DFT results

formula; space group; case; method; remark; calculated band-gap energy [eV]; expt.
Ba3 Gd2 P4 S16; Pbcn; -; r2SCAN0; -; 4.38; -
Fe1 O4 V2; Fd-3m; -; B3LYP; -; 2.33; -
KInS2; C2/c; on the r2SCAN+rVV10 structure; G0W0 from r2SCAN; -; 3.91; -
delafossite CuAlO2; R-3m; -; BLYP; -; 1.82; -
Er3Al5O12; Ia-3d; -; LAK; 4f levels left out; 5.46; -
Na1 O6 Sc1 Se2; Pnma; on the r2SCAN structure; HLE17; -; 4.35; optical gap = 5.5 eV (298 K, UV-vis diffuse reflectance)
α-CaSiN2; -; -; LAK; -; 4.17; optical gap = 4.16 eV (orthorhombic, approximate value, diffuse reflection spectrum)
Cs1 Hg1 Se3 Y1; Cmcm; on the r2SCAN+rVV10 structure; an optimally tuned hybrid with spin-orbit coupling; -; 2.73; band gap = 2.54 eV (single crystal, (001) face, single-crystal optical absorption)
PtS; P42/mmc; on the r2SCAN structure; DD-r2SCANH with spin-orbit coupling; -; 1.26; optical gap = 0.8 eV (300 K, direct)
marcasite FeTe2; Pnnm; on the r2SCAN structure; LC-ωPBE; -; 5.27; band gap = 0.35 eV (electrical transport)
O3 Pb2; P21/c; on the r2SCAN structure; HSE; -; 2.00; -
ottemannite Sn2S3; -; -; r2SCANh; -; 1.56; band gap = 1.1 eV (single crystal, XPS and inverse photoemission)
NaCl-type SrS; -; on the r2SCAN+rVV10 structure; B3LYP; -; 3.92; band gap = 4.1 eV
B3 N1 O10 Pb3; Pnma; on the r2SCAN structure; DD-RSH-CAM with spin-orbit coupling; -; 5.70; -
rock-salt LiBr; Fm-3m; -; LAK; -; 6.20; band gap = 7.6 eV (NaCl structure)
Mn7 O12 Si1; I41/acd; -; HSEsol; -; 1.80; -